DFT results

1. NiCu2AuSn2 (#107): GGA-PBEsol mean atomic volume 16.1 Å³ per atom
2. ordered Cd0.5Mg0.5S0.75Te0.25 (#47): r²SCAN mean atomic volume 21.3 Å³ per atom
3. PdNi (R-3m): CHGNet 0.3.0 (machine-learned potential) mean atomic volume 13.4 Å³ per atom
4. KLi2Mn6O12 (#147): PBE+U mean atomic volume 10.5 Å³ per atom
5. Ga3BAs4 (#160): GGA-PBEsol mean atomic volume 20.8 Å³ per atom
6. HfSi2O6 (C222), -1.6% biaxial strain in the (100) plane: GGA-PBE mean atomic volume 17.2 Å³ per atom
7. BaSr2MnF10 (#63): PBE+U mean atomic volume 14.7 Å³ per atom
8. δ2-molybdenum mononitride, [1-100] axis strained uniaxially by +0.75%: PET-MAD-S 1.6 (machine-learned potential) mean atomic volume 10.0 Å³ per atom [experiment: unstrained MoN (P63mc): volume = 10.01 Å³/atom (diffraction)]
9. TiSi2O6 (#21), P2 atomic arrangement with 67% mixed pairs: rigid-ion Morse (force field) mean atomic volume 15.5 Å³ per atom
10. cubic antiperovskite Ca3GeO (#221): GGA-PBEsol mean atomic volume 20.4 Å³ per atom [experiment: volume = 21.14 Å³/atom (diffraction)]
11. CdPbSe2 (#123): PET-OMat-S (machine-learned potential) mean atomic volume 27.0 Å³ per atom
12. Cs2HgGeBr6 (#123): SevenNet-l3i5 (machine-learned potential) mean atomic volume 36.2 Å³ per atom
13. hexagonal GST147 (#164), under biaxial strain of -1.6% in the (0001) plane: rVV10 mean atomic volume 32.6 Å³ per atom
14. Ni3Cu3Sn2 (#166), P = 10 GPa: GGA-PBEsol mean atomic volume 12.6 Å³ per atom
15. MoLi7 (#225): GGA-PBEsol (remark: doubtful) mean atomic volume 18.0 Å³ per atom
16. corundum-type gallium sesquioxide, P = 3 GPa: revPBE mean atomic volume 10.3 Å³ per atom [experiment: Ga2O3 (C2/m) at ambient pressure: volume = 10.44 Å³/atom (273 K, diffraction)]
17. Ag5NiSn2 (#25), [001] axis strained uniaxially by +2.4%: LDA mean atomic volume 16.7 Å³ per atom
18. Tl3PBr6 (Fm-3m): PET-OMat-S (machine-learned potential) mean atomic volume 36.1 Å³ per atom
19. γ-copper monobromide: BLYP mean atomic volume 26.1 Å³ per atom [experiment: volume = 23.09 Å³/atom (diffraction)]
20. ordered Cd0.25Zn0.75S (#156): PET-MAD-S 1.6 (machine-learned potential) mean atomic volume 20.9 Å³ per atom
21. AuInSe2 (#156): GGA-PBEsol mean atomic volume 27.6 Å³ per atom
22. CdZn5O6 (#156), P = 12 GPa: PET-OMat-S (machine-learned potential) mean atomic volume 12.0 Å³ per atom
23. LuTl3 (#221): WC mean atomic volume 25.0 Å³ per atom [experiment: volume = 25.18 Å³/atom (diffraction)]
24. TaRe2Mo2P5 (#38), P = 7.5 GPa: LDA mean atomic volume 13.7 Å³ per atom
25. elemental iron (#225): GGA-PBE (remark: doubtful) mean atomic volume 10.3 Å³ per atom [experiment: Fe (Im-3m): volume = 11.70 Å³/atom (8 K, diffraction)]
26. PtNiGeSi (#6): PET-OMat-S (machine-learned potential) mean atomic volume 14.5 Å³ per atom
27. ordered SnS0.5Se0.5 (#123), [100] axis strained uniaxially by +1.6%: WC mean atomic volume 25.8 Å³ per atom
28. carborundum (#194), [11-20] axis strained uniaxially by -2%: GGA-PBE mean atomic volume 8.4 Å³ per atom [experiment: unstrained SiC (R3m): volume = 10.35 Å³/atom (diffraction)]
29. Pt2CuAl (P4/mmm), +1.2% uniaxial strain along [001]: LDA mean atomic volume 13.4 Å³ per atom
30. MnSe (P63/mmc): SCAN (remark: not the ground state; doubtful: it relaxed to a cell whose proportions differ from the given one's by over 8%) mean atomic volume 20.6 Å³ per atom [experiment: MnSe (P63mc): volume = 24.70 Å³/atom (diffraction)]
31. Re2MoO9 (P4/mmm), +1.2% biaxial strain in the (001) plane: GGA-PBE mean atomic volume 14.0 Å³ per atom
32. CdNiCl4 (#82): GGA-PBE mean atomic volume 29.4 Å³ per atom